Simulation summary

## monoclinic GdMoN3 [#15]
DFT (r2SCAN) results
volume: 15 Å³/atom

## cubic Bi2O3 [#205]
hybrid DFT (HSE06) results
volume: 19 Å³/atom
measured: Bi2O3 (P-421c): volume 16.91 Å³/atom (diffraction)

## LiBSe2 [I-42d]
r2SCAN+rVV10 results
volume: 18 Å³/atom

## monoclinic Ca2O8Si3 [#14]
HSEsol results
volume: 14 Å³/atom

## orthorhombic Mn5Ni3Zr4 [#38]
DFT (r2SCAN) results
volume: 15 Å³/atom

## orthorhombic Ba2HHfLuO5 [#26]
DFT (r2SCAN) results
volume: 15 Å³/atom

## monoclinic Os3P8Ru [#10]
DFT (r2SCAN) results
volume: 15 Å³/atom

## hexagonal Co3Si2Th [#191]
DFT (r2SCAN) results
volume: 14 Å³/atom

## KTaWMoSe6 [P-6], no spin
r2SCAN+rVV10 results
volume: 25 Å³/atom

## Ta3Ru8Sn5 [R-3m]
DFT (r2SCAN) results
volume: 16 Å³/atom

## triclinic Bi13O24Tm3 [#1]
DFT (r2SCAN) results
volume: 17 Å³/atom

## monoclinic Au22Be15Ir10 [#6]
DFT (r2SCAN) results
volume: 14 Å³/atom

## cubic Cs2HgTe [#225]
r2SCAN+rVV10 results
volume: 43 Å³/atom

## hexagonal C4Sn3Ti6 [#187]
DFT (r2SCAN) results
volume: 14 Å³/atom

## triclinic AlCu16Ge7PrS32Zn7 [#1]
B3LYP results
volume: 20 Å³/atom

## KAu [Pm-3m]
r2SCAN+rVV10 results
volume: 29 Å³/atom

## orthorhombic Cs2MgS2 [#72]
r2SCAN+rVV10 results
volume: 33 Å³/atom

## monoclinic Nb2S11Tl4 [#5]
DFT (r2SCAN) results
volume: 29 Å³/atom
measured: Nb2S11Tl4 (P-1): volume 25.44 Å³/atom (diffraction)

## triclinic FeGe3KO8 [#2]
r2SCAN+U results
volume: 16 Å³/atom

## MgSc6C2O6 [Fm-3m]
r2SCANh results
volume: 12 Å³/atom

## triclinic N2NiO6 [#2]
r2SCAN+U+rVV10 results
volume: 11 Å³/atom
measured: N2NiO6 (Pa-3): volume 10.85 Å³/atom (diffraction)

## LiMg4GaO6 [Cmmm]
r2SCAN+rVV10 results
volume: 9 Å³/atom

## LiCd2InS4 [P2/m]
DFT (r2SCAN) results
volume: 24 Å³/atom

## hexagonal Pb4PdPt3 [#194]
DFT (r2SCAN) results
volume: 22 Å³/atom